First-principles data

Task: estimate the PBEsol+DMFT result for NbAu [P4/mmm].
Answer: largest lasting magnetic moment of any d shell in the paramagnetic regime 0.161 μ_B, max. d-shell μ_inst 1.762 μ_B and quasiparticle mass enhancement 1.137

Q: What does r²SCAN+rVV10 give for CdTeMoO6 [P-42_1m]?
A: The cell volume per atom is 13.8 Å³ per atom.
In experiments on it, the volume is 14.07 Å³/atom (293 K, diffraction).